DFT (LDA) gives orthorhombic PbBr<sub>2</sub> in Cmce, orthorhombic a volume of 33.1 Å³/atom. Measurements on PbBr2 (Pnma) find a volume of 30.32 Å³/atom (diffraction).
DFT (LDA) predicts that neutral antisite Al on the Ga sublattice (AlGa) in orthorhombic Al<sub>2</sub>GaN<sub>3</sub> in Cmc2<sub>1</sub>, orthorhombic (supercell size: 24 atoms, reference: pure elements) (remark: doubtful: it includes the strain energy of another functional's geometry) has a defect formation energy of -1.79 eV.
DFT (r2SCAN) gives a rhombohedral AgCo(10-10) slab in R-3m, rhombohedral (5.5 Å slab) a density of states within about 0.2 eV of the Fermi level of 0.722 states/eV per atom, a spin polarisation near the Fermi level of -49.92 % and a largest spin moment on one atom of 2.045 μB.
SevenNet-0 (machine-learned potential) predicts that orthorhombic ordered Hf<sub>0.5</sub>Ti<sub>0.5</sub>N in Pmmn, orthorhombic has a volume of 10.7 Å³/atom.
HSE06@PBE gives a monoclinic Y<sub>2</sub>LiNaSe<sub>4</sub>(010) slab in C2/m, monoclinic (4.1 Å slab) an ionization energy of 6.09 eV.
SevenNet-0 (machine-learned potential) predicts that rhombohedral ZrHf<sub>2</sub>CN in R3m, rhombohedral (remark: without LO-TO splitting) has a top optical phonon of 577 cm-1.
GLLB-SC predicts that a sheet of WO2 in P63/mmc (2 layers) has a calculated smallest direct gap of 2.145 eV.
DFT (r2SCAN) gives an orthorhombic TiSi(010) slab in Cmmm, orthorhombic (6.2 Å slab) a mean distance to the nearest neighbour of 2.630 Å, a distance between the film's outermost nuclei of 4.155 Å and a shortest distance between two atoms of 2.629 Å.
DFT (PBEsol) predicts that an orthorhombic SnTiSe<sub>4</sub>(110) slab in Imma, orthorhombic (10.4 Å slab) has a surface energy of 0.28 J/m2.
DFT (LDA) predicts that an ultrathin sheet of 1T-SnSe<sub>2</sub> (3-layer-thick film) has an ionization energy of 6.01 eV.
PET-OMat-S (machine-learned potential) predicts that rhombohedral NbTaNa<sub>2</sub>O<sub>6</sub> in R-3, rhombohedral has a volume of 12.3 Å³/atom.
PBE+D3(BJ) gives a neutral Cd vacancy (VCd) (site 2 of 2) in rhombohedral ZnCd<sub>6</sub>S<sub>7</sub> in R3, rhombohedral (supercell size: 28 atoms) (remark: doubtful: the moment doesn't fit the electron count, so bands are partly filled on this k-mesh) a calculated widest gap near the Fermi level of 1.336 eV and a calculated gap between filled and empty levels of 0.000 eV.
DFT (PBE) predicts that a (100) film of RbGaF4 (about 7 Å thick (on the ordered crystal's own axes)) has an ionization energy of 8.54 eV.
DFT (PBEsol) gives FeO in P42/mmc (remark: not the ground state) a net moment of 1.02 μB/atom.
PW91 gives a trigonal ordered InP<sub>0.5</sub>Sb<sub>0.5</sub>(11-20) slab in P3m1, trigonal (6.6 Å slab) an electron affinity of 4.24 eV.
DFT (LDA) predicts that trigonal Pt<sub>2</sub>Rh in P-3m1, trigonal (biaxially strained by +1.5% in the (0001) plane ({111} in cubic notation)) has a density of states within about 0.4 eV of the Fermi level of 1.562 states/eV per atom.
PBE+D3(BJ) predicts that an ultrathin sheet of trigonal BiBr<sub>3</sub> in P-31m, trigonal (1 layer thick) has a cleavage energy of 0.17 J/m2.
hybrid DFT (HSE06) predicts that an ultrathin sheet of monoclinic Bi<sub>3</sub>SbSe<sub>3</sub>Te<sub>3</sub> in Pm, monoclinic (1 layer thick) has an ionization energy of 5.55 eV.
DFT (PBE) predicts that In2AlGa3N6 in Cm has a mean distance from Ga to its 4 nearest neighbours of 1.995 Å and a mean distance from Al to its 4 nearest neighbours of 1.935 Å.
r²SCAN+D3(BJ) predicts that orthorhombic GeAsSe in Pnna, orthorhombic has a volume of 25.6 Å³/atom. In experiments on GeAsSe (Pnna), the volume is 24.94 Å³/atom (diffraction).
DFT (PBEsol) gives a tetragonal Al<sub>3</sub>Ga<sub>2</sub>PAs<sub>4</sub>(100) slab in I-4m2, tetragonal (6.0 Å slab) a surface energy of 0.84 J/m2.
DFT (PBEsol) predicts that Y2Sc2AlN5 in R3m has a lattice constant a of 3.231 Å and a lattice constant c of 39.29 Å.
PET-OMat-S (machine-learned potential) predicts that a neutral B interstitial in In in R-3m (27-atom cell, from the pure elements) (remark: doubtful) has a defect formation energy of 1.92 eV.
DFT (LDA) predicts that a delta1-MoN(11-20) slab (5.7 Å slab) (remark: doubtful: it includes the strain energy of another functional's geometry) has a surface energy of 2.39 J/m2.
r²SCAN+SOC gives a (110) thin film of GaPt (roughly 10 Å in thickness, outermost Ga sites occupied by Ge) a work function of 4.90 eV.
PET-OMAD-S (machine-learned potential) predicts that PtPdSi2 in Pmc21 has a lowest optical phonon at the zone centre (negative if imaginary) of 50.58 cm⁻¹.
DFT (PBE) predicts that the (100) surface of TiAu3 in I4/mmm (8.5 Å film) has a density of states within about 0.2 eV of the Fermi level of 0.733 states/eV per atom, a spin polarisation near the Fermi level of 18.33 % and a largest spin moment on one atom of 0.370 μB.
DFT (LDA) gives a hexagonal CrMo<sub>3</sub>N<sub>4</sub>(11-20) slab in P-6m2, hexagonal (7.0 Å slab) (remark: doubtful) a density of states within about 0.2 eV of the Fermi level of 0.608 states/eV per atom.
PBE+D3 gives a (100)-oriented surface of lautite (CuAsS) in Pnma, orthorhombic (11.2 Å slab) an electron affinity of 4.16 eV.
DFT (PBE) gives Zr substituting for Y in YSc2AlN4 in P2/m (1 in 4) a lattice constant a of 5.532 Å, a lattice constant b of 3.192 Å, a lattice constant c of 5.562 Å, a mean distance from the doped site to its 6 nearest neighbours of 2.232 Å and a change in volume per atom of -1.695 %.
DFT (PBE) predicts that the (001) surface of Nb3N5 in Cmcm (10.3 Å film) has a mean distance to the nearest neighbour of 1.941 Å, a distance between the film's outermost nuclei of 9.121 Å and a shortest distance between two atoms of 1.836 Å.
DFT (PBEsol) gives monoclinic Pd<sub>2</sub>BaAs<sub>2</sub> in P2/m, monoclinic a density of states within about 0.4 eV of the Fermi level of 0.443 states/eV per atom.